The (010) surface plane of Y<sub>6</sub>SbTe<sub>3</sub>S<sub>2</sub> in C2/m (18.5 Å thin film) was studied in r²SCAN+rVV10, where its surface energy σ equals 1.14 J/m2.
Within HSE06, Ni<sub>6</sub>Au<sub>2</sub>Sn<sub>4</sub>BiSb in P1 is found to have a calculated bandgap of 0.00 eV.
A neutral W vacancy (site 1 of 2) in WIr2Rh in Amm2 (32-atom cell) was studied in rMS-RPBEl, where its electronic DOS in a window of about ±0.4 eV centered on the Fermi energy equals 0.586 states/eV per atom.
Ga<sub>Sn</sub> in stannite-type Cu<sub>2</sub>HgSnS<sub>4</sub> (substituted fraction x = 1/4) was studied in HSE06, where its calculated largest energy gap near the Fermi level equals 0.882 eV and its calculated ε(lowest unoccupied) − ε(highest occupied) equals 0.000 eV. Experimentally, undoped Cu2HgSnS4 (I-42m) has a band gap of 0.83 eV (powder, UV/Vis/NIR diffuse reflectance).
Within r2SCAN, Al<sub>Si</sub> (4-fold site) in SrRuSi<sub>3</sub> in I4mm (substituted fraction x = 1/27) is found to have a substitutional energy of 0.11 eV.
Co<sub>Mg</sub> in MgY<sub>2</sub>N in P6<sub>3</sub>/mmc (substituted fraction x = 1/8) was studied in r2SCAN, where its lattice parameter a equals 3.486 angstrom, its unit-cell parameter c equals 16.52 angstrom, its doped-site bond distance d<sub>avg</sub>, averaged over the 12 nearest neighbours equals 3.437 angstrom and its volume change per atom equals -2.148 %.
Neutral F<sub>i</sub> in SrCaGa<sub>4</sub>O<sub>8</sub> in Imm2 (relative to the pure elements, supercell of 28 atoms) was studied in HSE06, where its defect formation energy equals -0.90 eV.
Within PBEsol, BaAuGa<sub>2</sub> in Cmcm is found to have an electronic DOS in a window of about ±0.2 eV centered on the Fermi energy of 0.443 states/eV per atom, a G<sub>H</sub> of 22.00 GPa, an E<sub>VRH</sub> of 57.81 GPa, a Poisson's ratio (Voigt–Reuss–Hill average) of 0.314, a longitudinal sound velocity v<sub>l</sub> (polycrystalline) of 3.140 km s⁻¹ and an isotropic aggregate V<sub>S</sub> of 1.634 km s⁻¹.